Simulation summary

Li6Ti2B6F5 (R-3m, No. 166) by GGA-PBE → bulk modulus 106 GPa
BaI2·2H2O (C2/c, No. 15) by r²SCAN+rVV10 → net moment 0.0 μB/atom
LaAlGe (I41md) by r2SCAN meta-GGA → energy of formation -0.8 eV/atom
Cs2BeSiS4 (F222) by GGA-PBE → density 2.97 g/cm³, energy above competing phases -20 meV/atom, cohesive energy 3.91 eV/atom
La2TeI2 (R-3m, No. 166) by vdW-DF3-opt2 → net moment 0.0 μB/atom
BaEr2NiO5 (Immm, No. 71) by r²SCAN+U (remark: 4f moments left out) → net moment 0.0 μB/atom
LaFeC2 (Amm2, No. 38) by r2SCAN meta-GGA → largest atomic moment 1.98 μB, magnetisation 0.00 T, size of the spin polarisation at Fermi level 0.0 %, lead of parallel spins over the best other order -116 meV per magnetic atom
Y2Se2S (Pmmm) by HSE06 hybrid DFT → computed least direct gap 2.40 eV, density 4.29 g/cm³, energy above competing phases 22 meV/atom
UFe2P2 (I4/mmm, No. 139), no spin by r2SCAN meta-GGA → density 10.34 g/cm³, cohesive energy 4.96 eV/atom, states at Fermi level 0.909 per eV per atom
CaBe4CN2 (P4/mmm, No. 123) by r²SCAN+rVV10 → density 2.99 g/cm³, energy above competing phases 20 meV/atom, cohesive energy 5.30 eV/atom
NaBiO2 (Fdd2, No. 43) by r²SCAN+rVV10 → volume 15 Å³/atom; vs experimental value: NaBiO2 (C2/c): volume 15.60 Å³/atom (diffraction)
Sr2PdH4 (Pnma, No. 62) by r²SCANh → computed band gap 2.6 eV